Calculated properties

[mBEEF] Lu6InPbC2 [P4/mmm], 1 + 1 superlattice: density of states within about 0.4 eV of the Fermi level = 0.281 states/eV per atom
[optPBE-vdW] MnNiSeS [Pmm2], superlattice period 1 + 1: reflectance at 589 nm = 41.43 %, refractive index at 589 nm = 2.772, extinction coefficient at 589 nm = 2.169, refractive index at 193 nm = 1.641, extinction coefficient at 193 nm = 1.333
[DFT-PBEsol] YCoFeSi2 [I-4m2]: density of states within about 0.4 eV of the Fermi level = 0.613 states/eV per atom
[DFT-PBEsol] TiNb [P-3m1], superlattice period 4 + 4: density of states within about 0.4 eV of the Fermi level = 1.367 states/eV per atom
[DFT-r2SCAN] Sn2Ge2SeSTe2 [Pc], superlattice period 2 + 2 (remark: doubtful): electron effective mass = 0.23 m_e
[DFT-r2SCAN] Ti2TaMoGeSi [Pm], superlattice period 2 + 2: density of states within about 0.4 eV of the Fermi level = 0.658 states/eV per atom
[DFT-PBEsol] inverse Heusler Mn2CoSi [F-43m]: magnetic moment = 0.7 μB/atom
[PET-OMAD-S (machine-learned potential)] BaSrMg2Si2 [P4mm]: bulk modulus = 38 GPa
[DFT-PBEsol] In4HgSeTeS [P2/m], superlattice period 3 + 3: volume = 25 Å³/atom
[PET-OMat-S (machine-learned potential)] Ag2AlGaS4 [P3m1], superlattice period 2 + 2: volume = 19 Å³/atom
[CAM-B3LYP] K6OSeS [P3m1], 1 + 1 superlattice: onset of strong absorption (10 per μm) = 6.390 eV, reflectance at 589 nm = 6.287 %, refractive index at 589 nm = 1.669, extinction coefficient at 589 nm = 0.000, refractive index at 193 nm = 2.090, extinction coefficient at 193 nm = 0.163
[HSE12] Nb2IrPtSi2 [Pmc2_1], superlattice period 1 + 1: computed band gap = 0.0 eV
[MS-PBEl] Nb2MoRu4Ag [P4/mmm]: formation energy = 0.0 eV/atom
[DFT-PBEsol] IrCo4Ni [C2] (remark: doubtful): density of states within about 0.4 eV of the Fermi level = 1.375 states/eV per atom
[optPBE-vdW] InSnCu2 [P-6m2], superlattice period 3 + 3 (remark: doubtful: it includes the strain energy of another functional's geometry): formation energy = 0.0 eV/atom
[DFT (LDA)] B2AsP [P-4m2], superlattice period 2 + 2: electron effective mass = 0.33 m_e
[LAK] WNi3 [P4/mmm]: computed band gap = 0.0 eV
[r2SCAN+SOC] CaYSeS [P4mm], 4 + 4 superlattice (remark: doubtful: it includes the strain energy of another functional's geometry): formation energy = -2.3 eV/atom
[DFT-PBEsol] Ca2Ni3CuGe2 [P3m1]: density of states within about 0.4 eV of the Fermi level = 0.518 states/eV per atom, shear modulus (Hill average) = 41.28 GPa, Young's modulus (Hill average) = 105.2 GPa, elastic constant C11 = 207.7 GPa, elastic constant C12 = 77.20 GPa, elastic constant C13 = 22.85 GPa
[DFT-PBEsol] TmCd3 [Pm-3m]: lattice constant a = 4.533 Å, density = 9.026 g/cm³, mean distance to the nearest neighbour = 3.205 Å, mean distance from Cd to its 12 nearest neighbours = 3.205 Å
[DFT-r2SCAN] ZnSiO3 [R3c]: volume = 8 Å³/atom [experiment: ZnSiO3 (C2/c): volume = 11.05 Å³/atom (diffraction)]
[DFT-HSE06] CaCo2Ga2 [Fddd] (remark: doubtful): computed band gap = 0.4 eV
[HISS] LaVN2 [P4/mmm]: volume = 14 Å³/atom
[DFT-r2SCAN] Nb4MoCo3 [P4/mmm]: density of states within about 0.4 eV of the Fermi level = 1.084 states/eV per atom